Simulation summary

r2SCAN+U gives tetragonal Mn5O13Sr5 (space group P4/m, no. 83) a volume per atom of 12.3 Å3/atom. Experimentally, Mn5O13Sr5 (P4/m) has a volume of 12.29 Å³/atom (293 K, diffraction). DFT (r2SCAN) gives trigonal Ca4Nb2O9 (space group P-3c1, no. 165) a volume per atom of 13.4 Å3/atom.